Calculated properties

- TiMoCoAl (space group Pmmm): r2SCAN+rVV10 density of states within about 0.2 eV of the Fermi level 1.040 states/eV per atom, mean Fermi velocity 3.143 10⁵ m/s
- dicobalt boride (Co2B) (space group I4/mcm): GGA-PBE density of states within about 0.2 eV of the Fermi level 0.907 states/eV per atom, spin polarisation near the Fermi level -50.09 %, largest spin moment on one atom 1.222 μB [experiment: ordered moment 0.8 μB (tetragonal CuAl2-type, for Co)]
- HfPdSiP (space group P4/nmm): GGA-PBEsol density of states within about 0.2 eV of the Fermi level 0.577 states/eV per atom
- TaTiN (space group P4/nmm), +1% (100) biaxial strain: r²SCAN density of states within about 0.2 eV of the Fermi level 0.785 states/eV per atom, energy relative to the unstrained cell 2.902 meV/atom, mean in-plane stress, positive in tension 3.637 GPa
- Re2Si (space group I4/mmm): RPBE density of states within about 0.2 eV of the Fermi level 0.406 states/eV per atom, mean Fermi velocity 6.540 10⁵ m/s
- ordered Ta0.5Nb0.5S2, freestanding sheet: GGA-PBEsol density of states within about 0.2 eV of the Fermi level 0.740 states/eV per atom
- Sr2BiTaO6 (space group P4/mmm): GGA-PBEsol density of states within about 0.2 eV of the Fermi level 0.092 states/eV per atom
- Al2AgCu (space group P-6m2), on the lattice of Co2AgCu: GGA-PBEsol density of states within about 0.2 eV of the Fermi level 0.301 states/eV per atom, mean Fermi velocity 8.143 10⁵ m/s, Drude plasma energy (mean over directions) 6.864 eV, Drude plasma energy (in the basal plane) 6.310 eV, Drude plasma energy (along c) 7.857 eV, resistivity times mean free path, ρλ (mean over directions) 9.517 10⁻¹⁶ Ω m²
- Ta2NbSi6 (space group C222), +2.4% uniaxial strain parallel to [010]: GGA-PBEsol density of states within about 0.2 eV of the Fermi level 0.342 states/eV per atom, energy relative to the unstrained cell 8.447 meV/atom, uniaxial stress, positive in tension 7.748 GPa
- HfZrTi2N4 (space group R3m): r²SCAN density of states within about 0.2 eV of the Fermi level 0.341 states/eV per atom
- AuPbO2 (space group P6_3/mmc): PBEsol+SOC density of states within about 0.2 eV of the Fermi level 0.363 states/eV per atom
- HfZr2NbN4 (space group Cmmm): r²SCAN density of states within about 0.2 eV of the Fermi level 0.354 states/eV per atom